With r2SCAN meta-GGA, we obtain for Ge9C (R3m) a length of lattice vector a of 3.884 Å, a lattice parameter c of 47.56 Å, a mass density of 5.338 g cm⁻³, a mean distance to the closest neighbouring atom of 2.314 Å, a shortest Ge nearest-neighbour distance of 1.987 Å and a longest Ge–neighbour distance in the first coordination sphere of 2.456 Å. Calculations on CdZnO2 (cadmium zinc oxide) (I-42d) with MACE-MPA-0 (machine-learned potential) yield a lowest zone-center optical phonon frequency (negative if imaginary) of 87.60 1/cm. With DFT (PBEsol), we obtain for K3BAs2 (C2/c) an orientationally averaged electronic relative permittivity εr,∞ of 4.862 and a n∞ (orientational average) of 2.205. With AK13, we obtain for KGaGeSe2S2 (C2) an orientationally averaged electronic relative permittivity εr,∞ of 4.315 and a n∞ (orientational average) of 2.077. Calculations on KLi2As (potassium lithium arsenide) (R-3m) with vdW-DF2 (remark: without LO-TO splitting) yield a highest Γ-point phonon frequency of 404 1/cm. With HSE06 hybrid DFT, we obtain for intermetallic Rh2In3Sn (Fmm2) a calculated E_gap of 0.00 eV. With r2SCAN meta-GGA, we obtain for 4H-ZnS (+6.75% shear, axes [1-100] and [11-20]) a mean distance to the closest neighbouring atom of 2.323 Å, a shortest Zn nearest-neighbour distance of 2.323 Å and a longest Zn–neighbour distance in the first coordination sphere of 2.349 Å. With WC, we obtain for intermetallic BaMgPd2Zn2 (P-3m1) ((11-20)-plane biaxial strain: +1%, cell clamped out of plane) a density of electronic states g(E) within roughly 0.2 eV on either side of the Fermi level of 0.412 states/eV per atom, an E_strain of 1.736 meV atom⁻¹ and an average of the two in-plane principal stresses (tension taken as positive) of 1.252 GPa. Calculations on intermetallic CaLa3 (P-6m2) with r2SCAN meta-GGA yield a mean atomic volume of 39.1 Å3/atom. Calculations on Ti2Ta2C3 (titanium tantalum carbide) (C2/m) with DFT (PBEsol) yield a Debye temperature ΘD from the average sound velocity of 563.9 K. Calculations on La2ZnHg5Si2 (lanthanum zinc mercury silicide) (Amm2) with DFT (PBEsol) yield a mean atomic volume of 22.0 Å3/atom. With DFT-LDA, we obtain for Li2Ba2ZrSeS4 (C2/m) (remark: doubtful: it includes the strain energy of another functional's geometry) a ΔH_mix relative to Li2Ba2ZrS5 (C2/m) and Li2Ba2ZrSe5 (C2/m) of 6.225 meV atom⁻¹. With HSE06 hybrid DFT, we obtain for intermetallic FeAuNi (I4mm) a mean atomic volume of 14.2 Å3/atom. With r2SCAN meta-GGA, we obtain for Ir2NiSi6 (P-3m1) an electrical resistivity at 300 K of 18.0 uOhm cm. In the lab, BP (cubic, F-43m) shows a formation enthalpy of -29 kcal/mol (295 K, from violet phosphorus). Calculations on BP (Fm-3m) with RPA@r2SCAN yield a ΔHf of 0.72 eV atom⁻¹. With HSE06 hybrid DFT, we obtain for Lu3Ni2O6 (lutetium nickel oxide) (I4/mmm) (at the lattice parameters of La3Ni2O6) (remark: doubtful) a spin polarization ratio near the Fermi energy of 100 % and a largest atomic spin magnetic moment of 0.594 Bohr magnetons. Calculations on Cd2Zn3Se4Te (Imm2) (at the lattice parameters of Mg2Zn3Se4Te) with r2SCAN meta-GGA (remark: doubtful) yield an orientationally averaged electronic relative permittivity εr,∞ of 6.783 and a n∞ (orientational average) of 2.604. Calculations on CsLiZrF6 (cesium lithium zirconium fluoride) (P312) with DFT (PBEsol) yield a directionally averaged hole effective mass (harmonic mean) of 2.454 mₑ, a Voigt–Reuss–Hill shear modulus of 10.00 GPa, a Young's modulus E in the Hill approximation of 26.24 GPa, a C11 of 41.24 GPa and a C12 of 18.72 GPa. Calculations on KCd2InTe4 (potassium cadmium indium telluride) (I-42m) with DFT (PBEsol) yield a maximum phonon frequency at Γ (simulation cell) of 171.2 1/cm. With vdW-DF3-opt1, we obtain for MgZn5S3Te3 (P3m1) (remark: doubtful: the gap is so narrow that the bands may be crossed or inverted) a calculated smallest valence-to-conduction band gap at the same k-point of 0.051 eV. With HISS, we obtain for Cr7Ge (Pm-3) (+1% biaxial strain in the (001) plane) a density of electronic states g(E) within roughly 0.2 eV on either side of the Fermi level of 0.476 states/eV per atom, an E_strain of 4.532 meV atom⁻¹ and an average of the two in-plane principal stresses (tension taken as positive) of 6.354 GPa. Calculations on Sc4PN3 (Pm-3m) with HSE06 hybrid DFT yield a bulk modulus B0 of 163 GPa. With DFT (PBEsol), we obtain for HgAs2O6 (P-31m) a lowest zone-center optical phonon frequency (negative if imaginary) of 98.14 1/cm and a lattice thermal conductivity perpendicular to the c axis at room temperature of 9.382 W/m·K. With DFT-LDA, we obtain for Ti2BTe (R-3m) (at the lattice parameters of Hf2BTe) a density of electronic states g(E) within roughly 0.2 eV on either side of the Fermi level of 0.767 states/eV per atom and an average Fermi velocity of 2.867 10⁵ m/s. Calculations on Ca3MgC4N8 (R-3m) with HSE06 hybrid DFT (remark: doubtful: it includes the strain energy of another functional's geometry) yield a ΔH_mix relative to MgCN2 (R-3m) and CaCN2 (R-3m) of 22.65 meV atom⁻¹. With rVV10, we obtain for CsTaOI3Br (P1) a mean atomic volume of 33.4 Å3/atom. Measurements on unstrained Mo (Im-3m) find an electron–phonon coupling constant of 0.41 (by McMillan's formula, inverted McMillan formula from Tc and the Debye temperature). With DFT (PBEsol), we obtain for Mo (uniaxially strained by -0.5% along [110]) an electron-phonon coupling constant λ of 0.426 and an electronic mean free path ℓ at room temperature of 12.84 nm. Calculations on CoSb2-type IrN2 (+2.4% strain along the [010] axis, no transverse cell relaxation) with SevenNet-l3i5 (machine-learned potential) yield an E_strain of 9.675 meV atom⁻¹ and a uniaxial stress (+ tensile, − compressive) of 13.20 GPa. With EV93, we obtain for Sn3SbO4F3 (R3) a directionally averaged hole effective mass (harmonic mean) of 2.250 mₑ. Calculations on AgSbAs2 (I-42d) with DFT (PBEsol) yield a calculated E_gap of 0.00 eV. Calculations on intermetallic Co2PdAl3 (P4/mmm) with AM05 yield a density of electronic states g(E) within roughly 0.2 eV on either side of the Fermi level of 0.386 states/eV per atom, a Voigt–Reuss–Hill shear modulus of 98.86 GPa, a Young's modulus E in the Hill approximation of 251.7 GPa, a C11 of 327.0 GPa, a C12 of 83.59 GPa and a C13 of 151.4 GPa. With HISS, we obtain for Na2MnSnBr6 (R3) a mean atomic volume of 30.2 Å3/atom.